{"formula": "Al₂AgNi", "sg": "C2/m, monoclinic", "case": "(010) facet, 4.3 Å thick film", "xc": "vdW-DF", "average DOS within approximately ±0.2 eV of the Fermi level [states/eV per atom]": 0.820}
{"formula": "AgInSn", "sg": "Cm", "case": "(010) surface, 8.5 Å film", "xc": "GGA-PBE", "remark": "doubtful", "average DOS within approximately ±0.2 eV of the Fermi level [states/eV per atom]": 0.291}
{"formula": "In2NAs", "sg": "R3m", "xc": "r²SCAN", "average DOS within approximately ±0.2 eV of the Fermi level [states/eV per atom]": 0.163}
{"formula": "bcc indium", "case": "(110) facet, 15.7 Å thick film", "xc": "DFT-LDA", "remark": "doubtful", "average DOS within approximately ±0.2 eV of the Fermi level [states/eV per atom]": 0.557}
{"formula": "HfPtSi2", "sg": "Pmc21", "xc": "GGA-PBEsol", "average DOS within approximately ±0.2 eV of the Fermi level [states/eV per atom]": 0.470}
{"formula": "Ti₄ZnAs₄Se", "sg": "I4/mmm, tetragonal", "xc": "GGA-PBEsol", "average DOS within approximately ±0.2 eV of the Fermi level [states/eV per atom]": 0.808}
{"formula": "SnCuO₂", "sg": "P4mm, tetragonal", "xc": "r2SCAN+D3(BJ)", "average DOS within approximately ±0.2 eV of the Fermi level [states/eV per atom]": 0.377, "mean magnitude of the group velocity on the Fermi surface [10⁵ m/s]": 3.680}
{"formula": "RhPtAl2", "sg": "P4/mmm", "case": "(110) surface, 8.8 Å film", "xc": "r²SCAN", "average DOS within approximately ±0.2 eV of the Fermi level [states/eV per atom]": 0.310}
{"formula": "MnMgGe", "sg": "P4/nmm, tetragonal", "xc": "r²SCAN", "average DOS within approximately ±0.2 eV of the Fermi level [states/eV per atom]": 0.503, "spin polarization ratio near the Fermi energy [%]": 2.94, "maximum spin magnetic moment on a single atom [Bohr magnetons]": 3.228, "lab value": "ordered moment = 3.3 μB (powder, for Mn, 2 K, neutron diffraction)"}
{"formula": "WGeSi", "case": "(001) film, t_film ≈ 12 Å, surface ∥ parent {101}_tet, Pd replacing the outermost Ge", "xc": "GGA-PBE", "average DOS within approximately ±0.2 eV of the Fermi level [states/eV per atom]": 0.701}
{"formula": "NbTi₂N₃", "sg": "P3̄m1, trigonal", "xc": "GGA-PBEsol", "average DOS within approximately ±0.2 eV of the Fermi level [states/eV per atom]": 0.429}
{"formula": "tantalum diselenide", "sg": "P6₃/mmc, hexagonal", "case": "sheet, 1-layer-thick film", "xc": "optB88-vdW", "average DOS within approximately ±0.2 eV of the Fermi level [states/eV per atom]": 0.827}
{"formula": "L12 Fe3Pt", "sg": "Pm-3m", "case": "(111) surface, 4.3 Å film", "xc": "GGA-PBE", "average DOS within approximately ±0.2 eV of the Fermi level [states/eV per atom]": 1.216, "spin polarization ratio near the Fermi energy [%]": -61.86, "maximum spin magnetic moment on a single atom [Bohr magnetons]": 2.894}
{"formula": "Nb₂AsP", "sg": "Imm2, orthorhombic", "case": "(010) facet, 5.1 Å thick film", "xc": "RPBE", "average DOS within approximately ±0.2 eV of the Fermi level [states/eV per atom]": 0.904}
{"formula": "AgTh₂", "sg": "I4/mcm, tetragonal", "case": "(101) facet, 11.3 Å thick film", "xc": "GGA-PBEsol", "average DOS within approximately ±0.2 eV of the Fermi level [states/eV per atom]": 1.395}
{"formula": "cadmium", "sg": "I4/mmm, tetragonal", "case": "(001) facet, 13.0 Å thick film", "xc": "WC", "average DOS within approximately ±0.2 eV of the Fermi level [states/eV per atom]": 0.394}